DFT results

LDA predicts that a nanosheet of CuGaI4 (space group #12) (3-layer stack) has a vacuum work function of 4.93 eV.

r2SCAN+D3(BJ) predicts that a nanosheet of 2H-TaS2 (space group #194) (3-layer stack) has a vacuum work function of 6.11 eV. As measured, TaS2 (P63/mmc) has a work function of 5.6 eV.

LDA predicts that a nanosheet of VOBr (space group #59) (1-layer slab) has a vacuum work function of 5.23 eV.

PBE predicts that the (100) surface of ZrCoH3 (space group Cmcm) (3.5 Å film) has a vacuum work function of 3.59 eV.